Simulation summary

When K4Ge(P2S6)2 (C2/c) is measured, the volume is 25.91 Å³/atom (293 K, diffraction). With r2SCAN0, we obtain for K4Ge(P2S6)2 [C2/c] a mean atomic volume of 26.8 Å³ per atom.
In experiments on B2Bi4O9 (P21/c), the band gap is 3.02 eV. Calculations on B2Bi4O9 [P21/c] with revPBE+D3 yield a calculated energy gap of 2.95 eV.
Measurements on AgInSe2 (I-42d) find a volume of 27.00 Å³/atom (diffraction). With vdW-DF3-opt2, we obtain for chalcopyrite silver indium selenide [I-42d] a mean atomic volume of 28.1 Å³ per atom.
With RPBE, we obtain for Ba2NiWO6 (barium nickel tungstate) [Fm-3m] (remark: in its own antiferromagnetic order) a magnetic moment of 0.00 μ_B/atom.
With DFT-PBEsol, we obtain for BiMg2VO6 [Pnma] a cell parameter a of 12.177 Å, a b-axis length of 5.451 Å and a c of 7.926 Å.
In the lab, Cu2CdGeS4 (Pmn21) shows a = 7.692, b = 6.555, c = 6.299 Å (diffraction, on the paper's own axes). Calculations on wurtzite-stannite copper cadmium germanium sulfide [Pmn21] with vdW-DF-cx yield a cell parameter a of 7.672 Å, a b-axis length of 6.510 Å and a c of 6.278 Å.
Calculations on GeIn2Na2S6 [Cc] with vdW-DF-cx yield a formation enthalpy of -0.77 eV per atom.
With MS2, we obtain for Cs2HgCl4 (cesium tetrachloromercurate) [Pnma] a formation enthalpy of -1.54 eV per atom.
With r2SCANh, we obtain for Ge2Hf3 [P4/mbm] a formation enthalpy of -0.79 eV per atom.
Experiment gives B2O10Pb4S (P21/c) a band gap of 4.03 eV (monoclinic). With DFT-r2SCAN, we obtain for B2O10Pb4S [P21/c] a calculated energy gap of 3.49 eV.
Measurements on Cu3PS4 (Pmn21) find a = 7.289, b = 6.334, c = 6.083 Å (single crystal, 296 K, single-crystal XRD, on the paper's own axes). With DFT-PBEsol, we obtain for enargite-type copper thiophosphate a cell parameter a of 7.169 Å and a c of 5.994 Å.
As measured, InF3 (R-3c) has a band gap of 8.2 eV. Calculations on InF3 (indium fluoride) [R-3c] (at the r2SCAN geometry) with DD-RSH-CAM with spin-orbit coupling yield a calculated smallest valence-to-conduction band separation at the same k-point of 10.40 eV.
Experimentally, AlNiY (P-62m) has a = 7.04, c = 3.84 Å (ZrNiAl type). Calculations on AlNiY [P-62m] with BEEF-vdW yield a cell parameter a of 6.965 Å and a c of 3.940 Å.
Calculations on B8Cd12Ge17O58 [P-4] with DFT-r2SCAN yield a formation enthalpy of -1.87 eV per atom.
Experiment gives CoBr2 (P-3m1) a = 3.69 Å. Calculations on CdI2-type cobalt(II) bromide with r2SCAN+rVV10 yield a cell parameter a of 3.719 Å and a c of 6.061 Å.
With rev-vdW-DF2, we obtain for Mn3O8Ta2 [I41/a] a calculated smallest valence-to-conduction band separation at the same k-point of 1.57 eV.
When BaF2 (Fm-3m) is measured, the formation enthalpy is -286.9 kcal/mol (single crystal, 298 K). With PET-MAD (a learned potential that was trained on r2SCAN), at its own relaxed structure and not DFT's, we obtain for cubic barium fluoride a formation enthalpy of -4.22 eV per atom.
With revPBE+D3, we obtain for double perovskite Ca2InNbO6 a cell parameter a of 5.518 Å, a b-axis length of 5.737 Å, a c of 9.678 Å and a lattice angle β of 124.93 deg.
In the lab, Pb3Zr5 (P63/mcm) shows a formation enthalpy of -404.8 kJ/mol (high-temperature direct synthesis calorimetry). With optB88-vdW, we obtain for Pb3Zr5 [P63/mcm] a formation enthalpy of -0.25 eV per atom.
Measurements on NaCl (Fm-3m) find a C44 of 12.8 GPa (cubic, single crystal, 298 K, adiabatic) and a C66 of 12.8 GPa (single crystal). Calculations on NaCl (sodium chloride) with B3LYP yield an elastic stiffness coefficient c33 of 46.8 GPa, an elastic stiffness coefficient c44 of 13.4 GPa and an elastic stiffness coefficient c66 of 13.4 GPa.
As measured, CuAlS2 (I-42d) has a = 5.323, c = 10.44 Å (chalcopyrite, 298 K). Calculations on chalcopyrite copper aluminum disulfide [I-42d] with r2SCAN0 yield a cell parameter a of 5.319 Å and a c of 10.441 Å.
In the lab, Br9Rb3Sb2 (P-3m1) shows an optical gap of 2.48 eV (at an unstated temperature). Calculations on Br9Rb3Sb2 [P-3m1] (lattice parameters and atomic positions from r2SCAN+rVV10) with r2SCAN0 yield a calculated smallest valence-to-conduction band separation at the same k-point of 3.09 eV.
Experiment gives SnTe (Fm-3m) an electronic permittivity of 46.3 (cubic, 298 K). With BLYP, we obtain for rock-salt SnTe [Fm-3m] a high-frequency dielectric constant ε∞ of 38.1.
Measurements on CuS4V2 (Fd-3m) find a = 9.824 Å (spinel). Calculations on CuS4V2 [Fd-3m] with DFT-PBEsol yield a cell parameter a of 9.657 Å.